formula	space group	case	method	remark	result	experiment
AgBSe2	-	Ga on the B site in a sheet, 1 of 8 replaced	HISS	-	calculated widest gap near the Fermi level 2.915 eV; calculated gap between filled and empty levels 2.915 eV	-
GaAl5GeBN8	Fmm2, No. 42	well-separated dopants	rev-vdW-DF2	-	calculated widest gap near the Fermi level 1.754 eV; calculated gap between filled and empty levels 0.138 eV	-
Ga2Al3PAs4	R3m, No. 160	Zn on the Al site (site 2 of 3), 1 of 21 replaced	hybrid DFT (HSE06)	-	calculated widest gap near the Fermi level 1.929 eV; calculated gap between filled and empty levels 0.000 eV	-
Ge3Si2	I-4m2, No. 119	neutral Si self-interstitial, 30 atoms/cell	hybrid DFT (HSE06)	-	calculated widest gap near the Fermi level 0.363 eV	Si0.4Ge0.6 (alloy, amorphous): optical gap 1.41 eV (film, hydrogenated alloy)
Ca4Hf4Ge4O19Cl	C2, No. 5	-	hybrid DFT (HSE06)	-	calculated widest gap near the Fermi level 4.805 eV; calculated gap between filled and empty levels 0.000 eV	-
CdZnSeTe	R3m, No. 160	neutral Se vacancy, 28 atoms/cell	hybrid DFT (HSE06)	-	calculated widest gap near the Fermi level 1.443 eV; calculated gap between filled and empty levels 1.443 eV	-
Zr3S5Se	P1	-	HSE06+D3(BJ)	-	calculated widest gap near the Fermi level 1.516 eV; calculated gap between filled and empty levels 1.516 eV	-
rubidium lithium tin fluoride (RbLiSnF6)	P312, No. 149	neutral F vacancy, 27 atoms/cell	DD-RSH-CAM	doubtful	calculated widest gap near the Fermi level 5.636 eV	-
LaSF	P4/nmm, No. 129	Se on the S site, 1 of 8 replaced	LDA (VWN)	-	calculated widest gap near the Fermi level 1.294 eV; calculated gap between filled and empty levels 1.294 eV	undoped LaSF (P4/nmm): band gap 2.8 eV (optical absorption edge)
CsSrF3	Pm-3m	O substituting for F, 1 in 21	RS-DDH	-	calculated widest gap near the Fermi level 6.759 eV; calculated gap between filled and empty levels 6.759 eV; net spin moment of the cell 1 μB; largest spin moment on one atom 0.929 μB	-
BeZn3SeTe3	Cm	-	DFT (PBEsol)	-	calculated widest gap near the Fermi level 1.056 eV; calculated gap between filled and empty levels 1.056 eV	-
HgZn4Se2Te3	Cm, No. 8	neutral H interstitial defect, 30 atoms/cell	hybrid DFT (HSE06)	-	calculated widest gap near the Fermi level 0.429 eV; calculated gap between filled and empty levels 0.000 eV	-
Ba2La2ZnW2O12	R-3, No. 148	Ta on the W site, 1 of 4 replaced	r2SCAN+rVV10	-	calculated widest gap near the Fermi level 3.452 eV; calculated gap between filled and empty levels 0.000 eV	undoped Ba2La2ZnW2O12 (R-3): band gap 3.75 eV (powder, diffuse reflectance)
titanium vanadium oxide (TiV3O8)	Pm, No. 6	neutral O vacancy (site 4 of 8), 24 atoms/cell	HISS	doubtful	calculated widest gap near the Fermi level 1.240 eV	-
Zn2SeTe	I-42d, No. 122	Br on the Te site, 1 of 8 replaced	hybrid DFT (HSE06)	-	calculated widest gap near the Fermi level 2.008 eV; calculated gap between filled and empty levels 0.000 eV	undoped ZnSe0.5Te0.5 (alloy, F-43m): band gap 2.3 eV
Si2CN4	Pc, No. 7	-	SCAN	-	calculated widest gap near the Fermi level 4.944 eV; calculated gap between filled and empty levels 4.944 eV	-
Ca2AlGeAs	P-1, No. 2	neutral Al vacancy, 30 atoms/cell	hybrid DFT (HSE06)	-	calculated widest gap near the Fermi level 0.409 eV; calculated gap between filled and empty levels 0.000 eV	-
Hf2PtS5Se	P3m1, No. 156	-	HSE06+D3(BJ)	-	calculated widest gap near the Fermi level 1.230 eV; calculated gap between filled and empty levels 1.230 eV	-
gallium aluminum phosphide (Ga5AlP6)	P-4m2, No. 115	-	PBEsol+D3(BJ)	-	calculated widest gap near the Fermi level 1.442 eV; calculated gap between filled and empty levels 1.442 eV	-
lithium hafnium fluoride (Li2HfF6)	P-31m, No. 162	neutral H interstitial defect, 27 atoms/cell	TM	doubtful: the cell's symmetry or starting geometry may have kept it from a lower structure	calculated widest gap near the Fermi level 5.977 eV; calculated gap between filled and empty levels 0.707 eV	-
Ba2Cu2SSe2	C2/m, No. 12	-	DFT-LDA	-	calculated widest gap near the Fermi level 0.919 eV; calculated gap between filled and empty levels 0.919 eV	-
barium nickel oxide (BaNiO3)	P63mc, No. 186	W on the Ni site, 1 of 6 replaced	DFT (PBEsol)	-	calculated widest gap near the Fermi level 0.585 eV; calculated gap between filled and empty levels 0.585 eV	-
cadmium oxide (CdO)	R3m, No. 160	-	CAM-B3LYP	-	calculated widest gap near the Fermi level 3.957 eV; calculated gap between filled and empty levels 3.957 eV	CdO (Fm-3m): optical gap 2.5 eV
barium zirconium tin oxide (Ba2ZrSnO6)	I4/mmm, No. 139	F on the O site, 1 of 18 replaced	hybrid DFT (HSE06)	doubtful: a missing or small moment may come from starting with too little spin, or none	calculated widest gap near the Fermi level 3.956 eV; calculated gap between filled and empty levels 0.000 eV; net spin moment of the cell 0.000 μB; largest spin moment on one atom 0.000 μB	undoped BaZr0.5Sn0.5O3 (alloy, Pm-3m): band gap 4.2 eV (UV-vis diffuse reflectance at room temperature)